DFT results

When SnGe2Se3 (I4/mmm) is calculated with DFT (LDA), the calculated band gap is 0.00 eV.
We ran DFT-r2SCAN on ScTaO4 (Pc) (biaxial ε∥ = -2%, (010) plane) and found that its volume per atom is 10.6 Å^3/atom.
When AlB7P8 (Imm2) is calculated with r2SCAN+rVV10, the near-Fermi-level density of states (DOS, window half-width ≈ 0.4 eV) is 0.041 states/eV per atom.
We ran AM05 on Ge5C7 (Pmm2) and found that its near-Fermi-level density of states (DOS, window half-width ≈ 0.4 eV) is 0.158 states/eV per atom.
We ran DFT-PBEsol on Mo6PbS8 Chevrel phase (under biaxial strain of +3% in the (0001) plane, other dimensions fixed) and found that its avg. NN distance rNN is 2.435 Å, its smallest first-neighbour distance of molybdenum is 2.383 Å and its maximum first-shell bond length around molybdenum is 2.714 Å.
Measurements on unstrained ZnS (F-43m) find a highest zone-centre phonon of 277.5 cm⁻¹ (16 K, Raman scattering). We ran PET-MAD-S 1.6+D3(BJ) (machine-learned potential) on ZnS (P6_3mc) (keeping the ZnSe lattice) (remark: without LO-TO splitting) and found that its highest-frequency Γ mode without LO–TO splitting is 282 cm^-1.
When 3R-WS2 (biaxial ε∥ = +2%, (10-10) plane) is calculated with GFN1-xTB (tight binding), the strain energy is 5.790 meV/atom and the average of the two in-plane principal stresses (tension taken as positive) is 2.580 GPa.
In the lab, unstrained PbBr2 (Pnma) shows an optical gap of 3.93 eV (8 K, two-photon excitation spectroscopy). We ran HSE06@PBE on PbBr2 (P4_2/mnm) (biaxial ε∥ = +0.5%, (001) plane) and found that its calculated lowest direct bandgap is 3.290 eV.